{"formula": "GaInSc2Se6", "sg": "R3", "case": "(0001) plane strained biaxially by +2%, remaining dimensions unchanged", "xc": "rVV10", "remark": "doubtful: the gap is so narrow that the bands may be inverted", "m_e* [m₀]": 0.42}
{"formula": "orthorhombic PbCl2", "case": "+3.6% biaxial strain parallel to (010)", "xc": "rSCAN", "remark": "doubtful: the k-points may have missed a band edge, or a crossing of bands", "calculated bandgap energy [eV]": 4.36, "experiment": "PbCl2 (Pnma): band gap = 4.86 eV (probably a direct gap, at an unstated temperature, from optical spectra, on microcrystals embedded in NaCl)"}
{"formula": "ordered Ge0.9375Si0.0625", "sg": "P3m1", "xc": "DFT-HSE06", "calculated bandgap energy [eV]": 0.40}
{"formula": "SnAl2BaO6", "sg": "R32", "xc": "MACE-MPA-0 (machine-learned potential)", "atomic volume [Å³ per atom]": 11.6}
{"formula": "NbC", "sg": "F-43m", "xc": "LDA+SOC", "atomic volume [Å³ per atom]": 13.6, "experiment": "NbC (Fm-3m): volume = 11.16 Å³/atom (diffraction)"}
{"formula": "PdSb", "sg": "Fm-3m", "xc": "DFT-PBE", "calculated bandgap energy [eV]": 0.00, "experiment": "PdSb (B8_1, P63/mmc): band gap = 0 eV (a metal, no gap)"}
{"formula": "1T-TaSe2", "xc": "PET-MAD-S 1.6 (machine-learned potential)", "remark": "doubtful: it includes the strain energy of another functional's geometry", "total energy per atom referenced to the 2H (trigonal prismatic) polymorph [meV/atom]": 24.10}
{"formula": "rock salt ScAs", "case": "-2% biaxial strain parallel to (001)", "xc": "DFT (LDA)", "electronic density of states near the Fermi level (within about 0.2 eV) [states/eV per atom]": 0.138, "ΔE vs. the undeformed cell [meV/atom]": 13.41, "mean in-plane stress σ_∥ (positive = tensile) [GPa]": -5.757}
{"formula": "Ta3Nb4TiC4", "sg": "P3m1", "xc": "MACE-MPA-0 (machine-learned potential)", "frequency of the lowest Γ-point optical mode (negative values denote imaginary frequencies) [cm⁻¹]": 36.83}
{"formula": "HgNaHBr2", "sg": "Pmmm", "case": "pressurized to 5 GPa", "xc": "DFT (LDA)", "atomic volume [Å³ per atom]": 19.2}
{"formula": "2H-Si0.5Ge0.5", "xc": "DFT-HSE06", "calculated lowest direct bandgap [eV]": 1.083}
{"formula": "SnIr3Nb3GeSi2", "sg": "Pm", "xc": "PET-OMat-S (machine-learned potential)", "bulk modulus [GPa]": 171}
{"formula": "CrPbLiF6", "sg": "P-31c", "xc": "PBE+U", "atomic volume [Å³ per atom]": 14.4}
{"formula": "TiZrSrBaO6", "sg": "Pmm2", "case": "-1.5% axial strain in the [001] direction", "xc": "rigid-ion Morse (force field)", "remark": "doubtful", "atomic volume [Å³ per atom]": 13.4}
{"formula": "ordered GaSe0.25S0.75", "sg": "Pm", "xc": "DFT-PBEsol", "frequency of the lowest Γ-point optical mode (negative values denote imaginary frequencies) [cm⁻¹]": 58.40}
{"formula": "Ru3NbO8", "sg": "Cmmm", "case": "-4.5% [100] uniaxial strain, lateral dimensions fixed", "xc": "DFT-PBE", "remark": "doubtful", "ΔE vs. the undeformed cell [meV/atom]": 40.72}
{"formula": "NbZr2Ta3N3", "sg": "Cm", "case": "+1% biaxial strain parallel to (001)", "xc": "DFT-PBEsol", "atomic volume [Å³ per atom]": 14.0}
{"formula": "In12CuAg2Au", "sg": "Pmm2", "case": "(100) plane strained biaxially by +1.6%, remaining dimensions unchanged", "xc": "DFT-r2SCAN", "calculated bandgap energy [eV]": 0.00}
{"formula": "GaAl6Sb7", "sg": "I-4m2", "xc": "PET-OMat-S+D3(BJ) (machine-learned potential)", "E_f [eV/atom]": -0.06}
{"formula": "Ta2CrN3", "sg": "P-62m", "xc": "DFT-PBEsol", "crystallographic density D_x [g/cm3]": 11.88, "average nearest-neighbour interatomic distance [angstrom]": 1.980, "lattice parameter a [angstrom]": 5.058, "c [angstrom]": 2.875, "average Cr-site bond length (3 nearest neighbors) [angstrom]": 1.899}
{"formula": "ordered Sc0.5Al0.5N", "sg": "P3m1", "xc": "PET-MAD-S 1.6 (machine-learned potential)", "bulk modulus [GPa]": 168}
{"formula": "BiScAl2O6", "sg": "I-42m", "case": "at 2 GPa", "xc": "DFT (LDA)", "atomic volume [Å³ per atom]": 9.7}
{"formula": "ordered Ga0.5Al0.5N", "sg": "Pmc21", "xc": "DFT-r2SCAN", "m_e* [m₀]": 0.26}
{"formula": "Ga3In4As7", "sg": "R3m", "case": "R3m atomic arrangement with 43% mixed pairs", "xc": "WC", "remark": "doubtful: it includes the strain energy of another functional's geometry", "E_f [eV/atom]": -0.24}